Calculated properties

PBEsol gives the (110) surface of TaC (F-43m) (6.7 Å film) an ionization potential of 4.24 eV.
r2SCAN+D3(BJ)-ATM predicts that a sheet of GeSiP2 (Cm) (2 layers) (remark: doubtful) has a cleavage energy of 0.42 J/m².
RPBE predicts that a (0001) film of Ir2Ni (about 13 Å thick ({111} on the underlying cubic axes)) has a density of states within about 0.2 eV of the Fermi level of 1.476 states/eV per atom, a spin polarisation near the Fermi level of -12.18 % and a largest spin moment on one atom of 0.428 μB.
LDA gives MnFe5Se6 (P-3m1) a density of states within about 0.4 eV of the Fermi level of 1.067 states/eV per atom, a spin polarisation near the Fermi level of -2.65 % and a largest spin moment on one atom of 2.452 μB.
PBEsol predicts that the NiCuSe2S2(110) surface (P2/m) (d_slab = 8.7 Å) has a mean distance to the nearest neighbour of 2.266 Å, a distance between the film's outermost nuclei of 7.165 Å and a shortest distance between two atoms of 2.118 Å.
LDA predicts that 1T-TiTe2 (P-3m1) has a density of states within about 0.2 eV of the Fermi level of 0.492 states/eV per atom and a mean Fermi velocity of 4.470 10⁵ m/s.
PBEsol+D3 gives a neutral Sb vacancy (next to 3 Al and 1 Ga) in Ga2AlPSb2 (P3m1) (supercell size: 24 atoms) a density of states within about 0.4 eV of the Fermi level of 0.144 states/eV per atom.
MACE-MPA-0 (machine-learned potential) gives a neutral O vacancy (3-fold site) in monoclinic HfO2 (P21/c) (24-atom cell, Hf-rich) a formation energy of 0.59 eV.
PBEsol predicts that the (010) surface of Nb2WVO8 (Cmm2) (6.8 Å film) (remark: not the ground state; doubtful) has a density of states at the Fermi level of 0.389 states/eV per atom.
PBEsol predicts that the (010) surface of IrPd2 (Cmmm) (5.8 Å film) has a mean distance to the nearest neighbour of 2.673 Å, a distance between the film's outermost nuclei of 3.950 Å and a shortest distance between two atoms of 2.645 Å.
revPBE+D3 gives Ga2PAs (Pmn2_1) a calculated band gap of 1.24 eV. Measurements on GaP0.5As0.5 (alloy, F-43m) find a band gap of 2.05 eV.
r2SCAN+D4 gives a neutral Cd self-interstitial in wurtzite CdTe (supercell size: 36 atoms) a calculated widest gap near the Fermi level of 0.597 eV and a calculated gap between filled and empty levels of 0.388 eV. When CdTe (P63mc) is measured, the band gap is 1.47 eV (film, UV-Vis absorption).